1. AuAlCl4 in C2/m: DFT-LDA theoretical bandgap energy 1.3 eV
2. ZrSeTe, nanosheet: PET-OMAD-S (machine-learned potential) mean in-plane stiffness (2D Young's modulus) 47.49 N/m
3. In3PSb2 in Imm2: r2SCAN+D3(BJ) Hill-averaged shear modulus GH 25.94 GPa, E_Hill 66.74 GPa, VRH Poisson's ratio 0.286, empirically estimated Vickers hardness 3.917 GPa, longitudinal sound velocity vl (polycrystalline) 3.977 km/s
4. tetragonal rutile SnO2, uniaxial strain ∥ [001]: +1.5%: rigid-ion Morse (force field) ΔE vs. the undeformed cell 2.862 meV per atom, σ (uniaxial, tension positive) 5.093 GPa
5. Ba2S3 in I41md, +4.5% uniaxial strain along [001]: GW (G0W0 from PBE) theoretical bandgap energy 3.0 eV
6. Ta2W3 in Fmmm: GGA-PBEsol electronic DOS in a window of about ±0.2 eV centered on the Fermi energy 0.558 states/eV per atom
7. TaRhCo2 in P4/mmm: GGA-PBEsol electronic DOS in a window of about ±0.2 eV centered on the Fermi energy 0.843 states/eV per atom, average electron speed at the Fermi level 3.121 10⁵ m/s, Hill-averaged shear modulus GH 153.0 GPa, E_Hill 388.1 GPa, C11 429.6 GPa, C12 222.5 GPa
8. CoPt in Pm-3m: GGA-PBE electronic DOS in a window of about ±0.2 eV centered on the Fermi energy 1.605 states/eV per atom, average electron speed at the Fermi level 2.464 10⁵ m/s, electron spin polarization in an energy window around EF -82.48 %, largest on-site spin moment 1.893 μ_B; vs lab value: CoPt (P4/mmm): ordered moment = 1.7 μB (for Co, on a powder)
9. Mg3Al2N4 in C2/c, uniaxial strain ∥ [100]: +2.4%: GGA-PBEsol ΔE vs. the undeformed cell 2.023 meV per atom, σ (uniaxial, tension positive) 2.480 GPa
10. InAl2N3 in Cmc21, uniaxial ε_[001] = +1.5%, ε⊥ = 0: GGA-PBEsol ΔE vs. the undeformed cell 2.182 meV per atom, σ (uniaxial, tension positive) 4.122 GPa
11. YGaAl2N4 in C2/m, +0.5% uniaxial strain along [100]: PET-MAD-S 1.6 (machine-learned potential) volume 10 Å3/atom
12. Sr2TiRuO6 in P4/mmm, at 2 gigapascals: GGA-PBEsol (remark: doubtful) electron spin polarization in an energy window around EF 20.67 %, largest on-site spin moment 0.392 μ_B
13. Ge2SbAlTe5 in P3m1: HSE theoretical minimum direct band gap 0.701 eV
14. Na2TeO4 in Fddd: GGA-PBE bulk modulus B 32 GPa
15. ordered AlAs0.75Sb0.25 in Pmm2, under biaxial strain of -1.6% in the (100) plane: GGA-PBE ΔE vs. the undeformed cell 5.436 meV per atom, average in-plane stress (tensile positive) -2.163 GPa
16. ordered Hf0.2Zr0.8O2 in R-3m: r2SCAN+D3(BJ)-ATM theoretical minimum direct band gap 4.238 eV
17. Hf3S4Se2 in P-3m1, under biaxial strain of -1% in the (0001) plane: rev-vdW-DF2 ΔE vs. the undeformed cell 2.382 meV per atom, average in-plane stress (tensile positive) -1.589 GPa
18. LaLuGa2O6 in P4/mmm: GGA-PBE formation energy from the elements -2.5 eV/atom
19. AgSe in F-43m: GGA-PBE electronic DOS in a window of about ±0.2 eV centered on the Fermi energy 0.940 states/eV per atom, average electron speed at the Fermi level 4.810 10⁵ m/s
20. cuprite-type Ag2O: DFT-LDA volume 17 Å3/atom; vs lab value: volume = 17.98 Å³/atom (diffraction)
21. Co2FeZn in P4/mmm: MACE-MPA-0 (machine-learned potential) softest optical mode frequency at q = 0 (negative if unstable) 174.7 cm-1
22. PbSrHf2O6 in Amm2: GGA-PBE formation energy from the elements -2.9 eV/atom
23. ordered Ga0.5In1.5O3 in Cm: GGA-PBE first-shell ⟨d⟩ at the In site 2.189 Å
24. Ni3Zn2Ga in P4/mmm: GGA-PBE electronic DOS in a window of about ±0.2 eV centered on the Fermi energy 0.519 states/eV per atom